Simulation summary

When Ti2CS MAX phase (under biaxial strain of +2% in the (0001) plane) is calculated with DFT (PBEsol), the phonon-limited basal-plane resistivity at 300 K is 16.21 μΩ cm, the phonon-limited resistivity along the c axis at 300 K is 21.57 μΩ cm, the electron-phonon mass enhancement parameter λ is 0.117 and the electronic mean free path at T = 300 K is 18.33 nm. Experiment gives unstrained Ti2CS (MAX phase, P63/mmc) a resistivity of 52 μΩ cm (300 K, residual resistivity ratio 2.3). We ran vdW-DF-cx on TaTiNbN3 (I4mm) and found that its density of electronic states g(E) within roughly 0.2 eV on either side of the Fermi level is 0.440 states/eV per atom. When TiMoC (No. 119) is calculated with DFT (PBE), the density of electronic states g(E) within roughly 0.2 eV on either side of the Fermi level is 0.609 states/eV per atom. When Ti2RuCu (No. 123) is calculated with PET-OMAD-S (machine-learned potential), the Voigt–Reuss–Hill shear modulus is 65.31 GPa, the Young's modulus (Voigt–Reuss–Hill average) is 172.5 GPa, the c11 is 267.2 GPa, the c12 is 111.5 GPa, the c13 is 126.9 GPa and the c33 is 192.8 GPa. We ran DFT (PBE) on rock-salt HfN (Fm-3m) and found that its average volume per atom is 11.8 Å³/atom. In the lab, HfN (Fm-3m) shows a volume of 11.53 Å³/atom (diffraction). When wurtzite SiC (+1.6% (11-20) biaxial strain, out-of-plane dimension fixed) is calculated with DFT (PBEsol), the strain energy is 9.025 meV per atom and the average in-plane stress (σxx + σyy)/2 (tensile > 0) is 8.764 GPa. When HfNbCN (P3m1) is calculated with MACE-MPA-0 (machine-learned potential), the formation energy is -1.09 eV/atom. We ran PET-OMAD-S (machine-learned potential) on WRuN (No. 129) and found that its c44 is 67.53 GPa, its Voigt-Reuss-Hill Poisson ratio ν_VRH is 0.321, its vL (polycrystal) is 5.883 km/s, its polycrystalline transverse sound velocity is 3.023 km/s and its ΘD (elastic) is 448.0 K.